| compound | space group | system | method | remark | result | experiment |
|---|---|---|---|---|---|---|
| PdPbCl6 | R-3m | - | MACE-MPA-0 (machine-learned potential) | doubtful: it includes the strain energy of another functional's geometry | formation energy from the elements -0.7 eV per atom | - |
| P | R-3m | started as C2/m | HSE12s | - | DOS near E_F (about ±0.2 eV) 0.100 states/eV per atom; energy relative to the R-3m phase 0.00 meV atom⁻¹ | - |
| LaYNi4Ga2 | P-6m2 | - | PET-OMat-S (machine-learned potential) | - | mean atomic volume 17 Å^3/atom | - |
| CoAl2SeO8 | Cmmm | - | MS1 | - | magnetic moment 0.1 μ_B/atom | - |
| C7H5P | Pc | - | rVV10 | - | conduction-band effective mass 2.14 m_e | - |
| ordered Sr0.5Ca0.5Mg2Al2N4 | P1 | +1.5% biaxial strain in the (001) plane | HSE | - | longest Sr–X distance (X = first-shell neighbor) 2.901 Å; lattice strain perpendicular to the (001) planes -0.849 % | - |
| Nb3TiSi2Sn2 | P-3m1 | P-3m1 order with 20% unlike pairs | HSE | - | calculated E_gap 0.0 eV | - |
| Sr2MgAg4Ga3 | P-4m2 | - | r²SCAN | - | optical reflectance for 589 nm light 71.02 %; refractive index at 589 nm 1.392; extinction coefficient k at 589 nm 3.673; refractive index at 193 nm 0.972; extinction coefficient k at 193 nm 1.652 | - |
| TlPbI2Br | Pmmm | at 0.5 GPa | GGA-PBEsol | - | direction-averaged hole mass m_h (harmonic mean) 0.289 m_e | - |
| ordered Sn0.2Ge0.8Te | C2/m | - | r²SCAN | - | formation energy from the elements 0.0 eV per atom | - |
| CdSiF6 | R-3 | - | MS2 | - | calculated smallest direct gap 5.705 eV | - |
| Sn2BO3Br | P321 | on the lattice of Pb2BO3Br | AM05 | - | G_VRH 11.42 GPa; Hill-averaged Young's modulus 29.39 GPa; C11 61.27 GPa; C12 32.16 GPa; C13 5.74 GPa | - |
| CaHfNb2O8 | I-4m2 | - | SCAN+rVV10 | - | conduction-band effective mass 0.82 m_e | - |
| HfNbO4 | C2/m | - | r²SCAN | - | formation energy from the elements -3.3 eV per atom | - |
| PtNb2Te6 | C2/m | - | PET-OMat-S (machine-learned potential) | doubtful: it includes the strain energy of another functional's geometry | formation energy from the elements -0.4 eV per atom | - |
| V4MoIr5 | P4/mmm | - | TM | doubtful: it includes the strain energy of another functional's geometry | formation energy from the elements -0.5 eV per atom | - |
| fcc Sn | - | - | GGA-PBEsol | - | DOS near E_F (about ±0.2 eV) 0.526 states/eV per atom; average Fermi velocity 15.11 10⁵ m/s | - |
| Xe | Fm-3m | - | r²SCAN+rVV10 | - | mean atomic volume 57 Å^3/atom | - |
| SiSe2 | P63/mmc | - | LDA | - | mean atomic volume 19 Å^3/atom | SiSe2 (Ibam): volume = 28.25 Å³/atom (diffraction) |
| CrV2MoO6 | R3 | -0.8% biaxial strain in the (0001) plane | GGA-PBEsol | - | magnetic moment 0.1 μ_B/atom | - |
| Hf4MnFe3 | P4/mmm | - | LDA | - | DOS near E_F (about ±0.2 eV) 0.660 states/eV per atom; maximum atom-resolved spin moment 0.001 μ_B | - |
| TaWS3Se | R3m | - | vdW-DF2 | - | DOS near E_F (about ±0.2 eV) 0.448 states/eV per atom | - |
| KBiSe2 | P4/mbm | - | GGA-PBEsol | - | DOS near E_F (about ±0.2 eV) 0.486 states/eV per atom; C11 42.52 GPa; C12 -0.67 GPa; C13 1.66 GPa; C33 78.76 GPa; C44 -7.12 GPa | - |
| Mn2Zn3Al3 | Pmmm | - | GGA-PBEsol | - | formation energy from the elements -0.1 eV per atom | - |